Computed values

MACE-MPA-0 (machine-learned potential) gives a (010) slab of monoclinic ordered ZnS0.5Se0.5 (Cm, No. 8) (3.9 Å film) a surface energy per unit area of 0.25 J/m2. DFT-PBE gives the neutral silicon vacancy (V(Si)) (site 2 of 2) in orthorhombic NbSi4Ti3 (Pmmm, No. 47) (32-atom cell) a DOS within ~0.4 eV of EF of 0.629 states/eV per atom. DFT-PBE predicts that rhombohedral GaO3Sc (R32, No. 155) has an electron effective mass m* of 0.46 m_0. DFT-PBE gives the (101) surface of PtPb4 (P4/nbm) (6.7 Å film) an E_vac − EF of 3.88 eV. PET-MAD-S 1.6 (machine-learned potential) predicts that rhombohedral ordered Ba0.5Sr0.5HfPt2Bi2 (R3m, No. 160) has an average volume per atom of 27.0 Å³ per atom. PBE+D3(BJ) predicts that monoclinic BiSSb3Te5 (Cm, No. 8) has a cell parameter a of 15.04 Å, a b-axis lattice constant of 4.187 Å, a unit-cell edge length c of 9.740 Å, a density ρ of 6.766 g/cc, an average nearest-neighbor distance of 2.828 Å and a conventional unit cell angle β of 95.06 °. DFT-PBEsol predicts that a (100) slab of tetragonal ordered Na0.5Li0.5GaTe2 (I-4, No. 82) (13.5 Å film) has an ionization energy of 5.34 eV. GFN1-xTB (tight binding) gives cubic ordered Al0.25Ga0.75P (P-43m, No. 215) an average volume per atom of 22.2 Å³ per atom. Measurements on bulk CaMgSi (Pnma) find a band gap of 0.26 eV (photoemission). DFT-PBE gives a (010) slab of orthorhombic CaMgSi (Pnma, No. 62) (8.8 Å film) a calculated energy gap of 0.35 eV. r2SCANh predicts that a sheet of ZrSSe (Cm) (2 layers) (remark: doubtful) has an electron affinity of 5.14 eV. SevenNet-0+D3(BJ) (machine-learned potential) gives tetragonal CdCl8Li2Na4 (I4/mmm, No. 139) (remark: doubtful: the cell and its end members may not have kept one structure) a ΔH_mix relative to Na6CdCl8 (Fm-3m) and Li6CdCl8 (Fm-3m) of 24.10 meV atom⁻¹. DFT-PBE predicts that a (100) slab of orthorhombic Al2NiPt (Pmn21, No. 31) (8.3 Å film) has an E_vac − EF of 4.74 eV. PET-OMat-S (machine-learned potential) gives a silicon atom occupying an aluminum lattice site (Si(Al)) in orthorhombic ordered Rb0.5K0.5AlF4 (Cmmm, No. 65) (1 in 4) an energy of substitution of 5.08 eV. DFT-PBEsol gives a neutral Se vacancy in Zn3S2Se (R3m) (24-atom cell) a calculated maximum bandgap in the neighbourhood of the Fermi energy of 1.284 eV and a calculated energy gap between occupied and unoccupied states of 1.284 eV. PET-MAD-S 1.6 (machine-learned potential) gives a (100) slab of orthorhombic ordered PtSn0.5Si0.5 (Pmn21, No. 31) (3.6 Å film) a surface energy per unit area of 0.97 J/m2. DFT-PBE predicts that a (001) slab of B1 AsLa (9.3 Å film) has a surface energy per unit area of 0.56 J/m2.